First-principles data

Compound; Space group; System; Functional; Remark; Result; experiment
Hf6Al2CN; C2/m; neutral Al vacancy, 30-atom cell; r2SCAN+D3(BJ); -; electronic DOS in a window of about ±0.4 eV centered on the Fermi energy 0.548 states/eV per atom; -
ZrNb2; P-6m2; -; PBEsol; -; electronic DOS in a window of about ±0.4 eV centered on the Fermi energy 1.209 states/eV per atom; -
Ru7Co2Rh3; P-62m, No. 189; -; PBEsol; -; "electronic DOS in a window of about ±0.4 eV centered on the Fermi energy 1.098 states/eV per atom; spin polarisation of the electronic states near the Fermi level 1.69 %; largest local spin magnetic moment μ_spin 0.512 μ_B; mixing enthalpy with respect to P-6m2 RhCo3 and P-6m2 RhRu3 48.58 meV/atom"; -
Ni3S4; Fd-3m, No. 227; -; PW91; -; electronic DOS in a window of about ±0.4 eV centered on the Fermi energy 0.615 states/eV per atom; -
CrMo2TaN4; P3m1, No. 156; -; PBEsol; doubtful: a missing or small moment may come from starting with too little spin, or none; electronic DOS in a window of about ±0.4 eV centered on the Fermi energy 0.428 states/eV per atom; -
MoNbS2Se2; P-6m2, No. 187; neutral molybdenum antisite on the niobium site (Mo_Nb), 24 atoms/cell; GFN1-xTB (tight binding); -; electronic DOS in a window of about ±0.4 eV centered on the Fermi energy 0.480 states/eV per atom; -
Al; -; -; r2SCAN; -; electronic DOS in a window of about ±0.4 eV centered on the Fermi energy 0.353 states/eV per atom; -
LaIrSi3; I4mm; Al substituting for Si (5-fold site), 16.7% Al; PBE; -; electronic DOS in a window of about ±0.4 eV centered on the Fermi energy 0.329 states/eV per atom; -
Ni2MnIn; Fm-3m; -; PBEsol; -; "electronic DOS in a window of about ±0.4 eV centered on the Fermi energy 0.674 states/eV per atom; spin polarisation of the electronic states near the Fermi level -31.65 %; largest local spin magnetic moment μ_spin 3.413 μ_B"; ordered moment 3.7 μB (for Mn, 15 K, XMCD)
NbZrCN; P4/mmm, No. 123; neutral vacant niobium site (Va_Nb), 32 atoms/cell; optB88-vdW; -; electronic DOS in a window of about ±0.4 eV centered on the Fermi energy 0.353 states/eV per atom; -
famatinite (Cu3SbS4); -; tungsten substitutional on antimony (W_Sb), substitution level 1/4; BLYP; -; electronic DOS in a window of about ±0.4 eV centered on the Fermi energy 0.243 states/eV per atom; -
AuPd; R-3m, No. 166; -; PBE; doubtful; electronic DOS in a window of about ±0.4 eV centered on the Fermi energy 0.607 states/eV per atom; -
WNbS2Se2; P3m1, No. 156; -; r2SCAN; doubtful; electronic DOS in a window of about ±0.4 eV centered on the Fermi energy 0.369 states/eV per atom; -
VWS2Te2; P3m1, No. 156; bismuth substitutional on tellurium (Bi_Te) (next to 3 V), substitution level 1/8; WC; -; "electronic DOS in a window of about ±0.4 eV centered on the Fermi energy 0.354 states/eV per atom; spin polarisation of the electronic states near the Fermi level -20.61 %; net spin magnetization integrated over the cell 3.86 μ_B; largest local spin magnetic moment μ_spin 1.030 μ_B"; -
ZnRu2Ge; P4/mmm, No. 123; -; LDA; -; electronic DOS in a window of about ±0.4 eV centered on the Fermi energy 0.866 states/eV per atom; -
Cr2CuSe4; I41/amd, No. 141; cobalt substitutional on chromium (Co_Cr), substitution level 1/8; r2SCAN; -; "electronic DOS in a window of about ±0.4 eV centered on the Fermi energy 0.302 states/eV per atom; spin polarisation of the electronic states near the Fermi level 43.79 %; net spin magnetization integrated over the cell 18.12 μ_B; largest local spin magnetic moment μ_spin 2.748 μ_B"; -
(100) CuCoGe2 surface; Pmn21, No. 31; 3.5 Å thick film; PBE; -; electronic DOS in a window of about ±0.4 eV centered on the Fermi energy 0.882 states/eV per atom; -
W2CuAl5; P4/mmm; -; r2SCAN+rVV10; -; electronic DOS in a window of about ±0.4 eV centered on the Fermi energy 0.114 states/eV per atom; -
Ni3PtGe2Si2; Amm2, No. 38; antimony substitutional on germanium (Sb_Ge) (6-fold site), 25% Sb doping; PBEsol; -; electronic DOS in a window of about ±0.4 eV centered on the Fermi energy 0.387 states/eV per atom; -
Li2Si; R-3m, No. 166; neutral lithium self-interstitial (Li_i), 24 atoms/cell; PBE; -; electronic DOS in a window of about ±0.4 eV centered on the Fermi energy 0.203 states/eV per atom; -
Ni2TiBe; P4/mmm, No. 123; -; PBEsol; -; "electronic DOS in a window of about ±0.4 eV centered on the Fermi energy 0.687 states/eV per atom; spin polarisation of the electronic states near the Fermi level -0.06 %; largest local spin magnetic moment μ_spin 0.096 μ_B"; -
MoWTa2Se8; Pmm2, No. 25; neutral vacant selenium site (Va_Se) (next to 2 Mo and 1 Ta), 24 atoms/cell; LAK; doubtful; electronic DOS in a window of about ±0.4 eV centered on the Fermi energy 0.378 states/eV per atom; -
lautite (CuAsS); Pnma; -; LDA; -; electronic DOS in a window of about ±0.4 eV centered on the Fermi energy 0.079 states/eV per atom; -
W4Ni3; Fmm2; Mn substituting for W (site 4 of 4), 25% Mn; r2SCAN; -; "electronic DOS in a window of about ±0.4 eV centered on the Fermi energy 0.719 states/eV per atom; spin polarisation of the electronic states near the Fermi level -2.12 %; net spin magnetization integrated over the cell 3.889 μ_B; largest local spin magnetic moment μ_spin 3.490 μ_B"; -
Al4TaTi; Amm2, No. 38; -; LDA; -; electronic DOS in a window of about ±0.4 eV centered on the Fermi energy 0.448 states/eV per atom; -
VMoW2S8; P3m1, No. 156; -; LDA; -; "electronic DOS in a window of about ±0.4 eV centered on the Fermi energy 0.206 states/eV per atom; spin polarisation of the electronic states near the Fermi level -4.21 %; largest local spin magnetic moment μ_spin 0.165 μ_B"; -
WSiC2; P63mc, No. 186; neutral vacant tungsten site (Va_W), 32 atoms/cell; MS2; -; electronic DOS in a window of about ±0.4 eV centered on the Fermi energy 0.348 states/eV per atom; -
InBP2; R3m; neutral P interstitial, 28-atom cell; r2SCAN; -; electronic DOS in a window of about ±0.4 eV centered on the Fermi energy 0.117 states/eV per atom; -
C15 CaAl2; Fd-3m; Zr substituting for Ca, 6.25% Zr; r2SCAN; -; electronic DOS in a window of about ±0.4 eV centered on the Fermi energy 0.439 states/eV per atom; -
Pt5S2Se8; P-3m1, No. 164; bismuth substitutional on selenium (Bi_Se) (site 2 of 4), substitution level 1/32; rev-vdW-DF2; -; electronic DOS in a window of about ±0.4 eV centered on the Fermi energy 0.248 states/eV per atom; -
covellite CuS; P63/mmc; -; MS2; -; electronic DOS in a window of about ±0.4 eV centered on the Fermi energy 0.339 states/eV per atom; -
WNbS2Te2; P-6m2, No. 187; neutral vacant sulfur site (Va_S), 24 atoms/cell; PBE+D3(BJ); doubtful; electronic DOS in a window of about ±0.4 eV centered on the Fermi energy 0.400 states/eV per atom; -